Calculated properties

Task: estimate the r2SCAN result for Ti2Co3NiAl6 (I4mm).
Answer: volume 12.9 Å³ per atom

Task: estimate the PET-OMat-S (machine-learned potential) result for Nb2VCN2 (Amm2, orthorhombic).
Answer: volume 10.5 Å³ per atom

Q: What does PBEsol give for MgZn5Te6 (P3m1, trigonal)?
A: The volume is 28.8 Å³ per atom.

Task: estimate the SCAN+rVV10 result for NbPtS3Se (Pm, monoclinic).
Answer: volume 19.3 Å³ per atom

Task: estimate the r2SCAN result for Pt (ε_[111] = +3%, uniaxial).
Answer: volume 15.4 Å³ per atom
As measured, unstrained Pt (Fm-3m) has a volume of 15.09 Å³/atom (diffraction).

Q: What does r2SCAN give for Au3Al (R-3m, rhombohedral)?
A: The volume is 17.3 Å³ per atom.

Task: estimate the SevenNet-l3i5 (machine-learned potential) result for In2TeSSe (Cc).
Answer: volume 37.1 Å³ per atom

Q: What does PET-OMat-S (machine-learned potential) give for Mg3Zn3S4Se2 (P4mm, tetragonal)?
A: The volume is 18.3 Å³ per atom.

Q: What does PET-OMat-S (machine-learned potential) give for ScAl2B6 (P6/mmm, hexagonal)?
A: The volume is 8.9 Å³ per atom.

Task: estimate the r2SCAN+rVV10 result for SrO4I2 (Ccce, orthorhombic).
Answer: volume 18.7 Å³ per atom

Task: estimate the PET-MAD-S 1.6+D3(BJ) (machine-learned potential) result for RbIrS2 (R-3m, rhombohedral).
Answer: volume 20.7 Å³ per atom

Task: estimate the r2SCAN result for Ca6Se3O2 (C2/m).
Answer: volume 22.7 Å³ per atom

Task: estimate the vdW-DF3-opt2 result for ordered ZnS0.75Te0.25 (R3m, rhombohedral) (ε_[0001] = -4.5%, uniaxial).
Answer: volume 21.1 Å³ per atom

Q: What does r2SCAN+rVV10 give for PdCu4Sb (F-43m) (at 4 GPa)?
A: The volume is 13.3 Å³ per atom.

Q: What does PET-OMAD-S+D3(BJ) (machine-learned potential) give for wurtzite BP (P63mc, hexagonal)?
A: The volume is 11.3 Å³ per atom.
When BP (F-43m) is measured, the volume is 11.77 Å³/atom (diffraction).

Q: What does PET-OMAD-S (machine-learned potential) give for MgIn2SnS4 (I-42m)?
A: The volume is 23.6 Å³ per atom.

Task: estimate the PBEsol result for Sn7C (Pmm2, orthorhombic).
Answer: volume 29.1 Å³ per atom

Q: What does OFR2 give for MoSi2-type Au2Al (I4/mmm) (-0.8% uniaxial strain along [110])?
A: The volume is 16.1 Å³ per atom.

Task: estimate the PET-MAD-S 1.6 (machine-learned potential) result for GaSe (Pnnm, orthorhombic).
Answer: volume 26.6 Å³ per atom
Experimentally, GaSe (P63/mmc) has a volume of 24.13 Å³/atom (diffraction).

Q: What does r2SCAN+rVV10 give for BaMnSO (P21/m, monoclinic) ((010)-plane biaxial strain: +2%)?
A: The volume is 20.5 Å³ per atom.

Task: estimate the LDA result for NaBiZr2O6 (R3, rhombohedral).
Answer: volume 13.1 Å³ per atom

Task: estimate the PBEsol+D3(BJ) result for NaSnN (P63mc, hexagonal).
Answer: volume 16.9 Å³ per atom
In experiments on NaSnN (P63mc), the volume is 17.44 Å³/atom (220 K, diffraction).

Q: What does WC give for MgTa2Zr (P4mm)?
A: The volume is 19.4 Å³ per atom.

Q: What does PET-OMAD-S (machine-learned potential) give for Pb3SeTe2 (Immm)?
A: The volume is 31.8 Å³ per atom.

Q: What does LDA give for Pb3Sn2S3Se2 (R3m) (at 2 GPa)?
A: The volume is 24.6 Å³ per atom.

Q: What does PBEsol give for Ba2RuRhSn2 (P-4m2, tetragonal)?
A: The volume is 27.8 Å³ per atom.

Task: estimate the PET-OMat-S (machine-learned potential) result for LiIn3As2Te2 (P-4m2).
Answer: volume 31.7 Å³ per atom

Task: estimate the SevenNet-0 (machine-learned potential) result for AlB2N3 (I-4m2, tetragonal).
Answer: volume 7.4 Å³ per atom

Task: estimate the HSE06 result for CsNbO3 (P4mm).
Answer: volume 18.1 Å³ per atom
Experimentally, CsNbO3 (P21/c) has a volume of 18.67 Å³/atom (diffraction).

Q: What does mBEEF give for Nb3Mo3Al2 (R32)?
A: The volume is 15.9 Å³ per atom.

Task: estimate the mBEEF result for L12 Mn3Ge ((001)-plane biaxial strain: +2%) (remark: doubtful: the cell isn't fully relaxed).
Answer: volume 12.3 Å³ per atom

Task: estimate the CAM-B3LYP result for TiOsAl2 (F-43m, cubic).
Answer: volume 14.1 Å³ per atom